DFT results

L12 TaRh3 [Pm-3m]
functional: PBEsol+DMFT
theoretical band-gap energy: 0.00 eV

tetragonal CeSeCl [No. 129]
functional: DFT-r2SCAN
near-Fermi-level density of states (DOS, window half-width ≈ 0.4 eV): 0.971 states/eV per atom
spin polarisation in the vicinity of the Fermi level: 99.83 %
largest single-site spin moment (m_max): 0.985 μ_B

TaCo2 [Cmmm]
functional: DFT-r2SCAN
formation energy: -0.08 eV/atom

TiAu2 [I4/mmm]
functional: optPBE-vdW
near-Fermi-level density of states (DOS, window half-width ≈ 0.4 eV): 0.738 states/eV per atom
spin polarisation in the vicinity of the Fermi level: 27.83 %
largest single-site spin moment (m_max): 0.322 μ_B

fergusonite yttrium orthoniobate [No. 15]
functional: DFT-r2SCAN
volume: 12.3 Å³/atom
measured: volume 12.36 Å³/atom (diffraction)

MoWCo8Pt2 [P-4m2], 1 + 1 superlattice
functional: EAM (force field)
bulk modulus B0: 218 GPa

TaSe2 [R-3m]
functional: r2SCAN+rVV10
remark: doubtful: it includes the strain energy of another functional's geometry
formation energy: -0.90 eV/atom

hexagonal titanium [No. 191]
functional: WC
near-Fermi-level density of states (DOS, window half-width ≈ 0.4 eV): 1.190 states/eV per atom

trigonal GaInY2C2O2 [No. 156], 1:1 superlattice
functional: MACE-MPA-0 (machine-learned potential)
formation energy: -1.27 eV/atom

trigonal discandium carbide [No. 164]
functional: DFT-HSE06
remark: doubtful: it includes the strain energy of another functional's geometry
formation energy: -0.56 eV/atom

tetragonal Al2Ni4Ir2C [No. 123]
functional: DFT-r2SCAN
cell parameter a: 3.733 Å
cell length c: 7.556 Å
D_calc: 10.80 g/cm³
mean nearest-neighbor separation: 2.183 Å
average nearest-neighbor distance for iridium atoms: 1.969 Å

CsCl-type rhodium aluminide
functional: OFR2
near-Fermi-level density of states (DOS, window half-width ≈ 0.4 eV): 0.334 states/eV per atom